Simulation summary

Task: estimate the revPBE+D3 result for Cs2CO3 (P21/c).
Answer: lattice parameter along the a axis 6.263 Å, b-axis length 10.562 Å, c-axis length 8.163 Å and angle β between lattice vectors a and c 95.94 °

As measured, Rb4Ge(P2Se6)2 (Pca21) has a = 14.188, b = 7.357, c = 24.291 Å (293 K, diffraction, on the paper's own axes).
Q: What does r2SCAN+rVV10 give for Rb4Ge(P2Se6)2 (Pca21)?
A: The lattice parameter along the a axis is 14.108 Å, the b-axis length is 7.304 Å and the c-axis length is 24.288 Å.

Measurements on K2WO4 (C2/m) find a = 12.39, b = 6.105, c = 7.56 Å (crystal structure determination, on the paper's own axes).
Task: estimate the optB88-vdW result for K2WO4 (potassium tungsten oxide) (C2/m).
Answer: lattice parameter along the a axis 12.349 Å, b-axis length 6.072 Å, c-axis length 7.527 Å and angle β between lattice vectors a and c 115.59 °

Experiment gives Ti2AlN (P63/mmc) a = 2.991, c = 13.619 Å (H phase).
Q: What does revTPSS give for Ti2AlN MAX phase?
A: The lattice parameter along the a axis is 2.973 Å and the c-axis length is 13.595 Å.